KSn(SO4)F (P-1) | r2SCAN+rVV10 | volume: 15.8 Å³/atom; vs observed: volume 16.49 Å³/atom (diffraction)
Nb2C (P-3m1), Ga at infinite dilution | r2SCAN | heat of solution of Ga on C's site: 2.93 eV | heat of solution of Ga on C's site at saturation: 4.10 eV | change of volume by one atom of Ga on C's site: 11.1 Å³
ScRh2Si (Cmcm) | r2SCAN | bulk modulus: 179 GPa
Y2(CN2)3 (R-3c), (01-12) surface | r2SCAN | adsorption energy of whole H2 in r2SCAN: -0.15 eV
LaSc2Te4 (Pnma) | r2SCAN+rVV10 | mean surface energy of the equilibrium shape: 0.71 J/m² | share of the equilibrium shape on its main form of face: 27 % | flatness of the equilibrium shape: 1.067 | elongation of the equilibrium shape: 1.17 | sphericity of the equilibrium shape: 0.95 | formation energy of a 5 nm particle: -1.425 eV per atom
Bi2CoTcO6 (C2/c) | r2SCAN+U | energy of formation: -1.46 eV/atom
Bi3ScSe6 (P21/m) | r2SCAN+rVV10 | shear modulus: 11 GPa | Young's modulus: 29 GPa
Nb3Ni2 (I4/mmm) | r2SCAN | energy of formation: -0.09 eV/atom
K2PdF5 (P4/mmm), (111) slab | r2SCAN+rVV10 | semilocal ionisation energy: 6.10 eV | semilocal electron affinity: 4.99 eV
Ba3GaO (Pm-3m), (110) slab | r2SCAN | surface energy: 0.43 J/m2
MgSnO3 (R3c) | r2SCAN, of the electrons alone, at long wavelengths | birefringence: 0.007 | refractive index: 1.935
TaNbO4 (C2/m) | r2SCAN | calculated least direct gap: 0.63 eV